Computed values

When Cd2HgSTe2 (space group Imm2) (-0.8% [001] uniaxial strain) is calculated with LDA, the atomic volume is 30.3 Å³/atom. We ran GGA-PBEsol on BiGaO3 (space group R-3c) and found that its atomic volume is 11.6 Å³/atom. When moncheite (PtTe2) ((10-10) in-plane biaxial strain of -2%) is calculated with rev-vdW-DF2, the atomic volume is 25.3 Å³/atom. Measurements on unstrained PtTe2 (P-3m1) find a volume of 24.43 Å³/atom (diffraction). When HfZrC2 (space group R-3m) (-1% biaxial strain in the (0001) plane) is calculated with GGA-PBEsol, the atomic volume is 12.3 Å³/atom. We ran revPBE+D3(BJ)-ATM on Ta3VO10 (space group Pm) (at 10 GPa) and found that its atomic volume is 12.9 Å³/atom. When ZrS2 (space group P21/c) ((001) in-plane biaxial strain of -2.4%) is calculated with GFN1-xTB (tight binding), the atomic volume is 20.8 Å³/atom. We ran PET-OMat-S (machine-learned potential) on clinoenstatite (MgSiO3) (space group P21/c) (+3.6% [100] uniaxial strain) and found that its atomic volume is 10.9 Å³/atom. In the lab, unstrained MgSiO3 (P21/c) shows a volume of 10.45 Å³/atom (diffraction). We ran PET-MAD-S 1.6+D3(BJ) (machine-learned potential) on TiF2Br2 (space group Cmmm) and found that its atomic volume is 24.3 Å³/atom.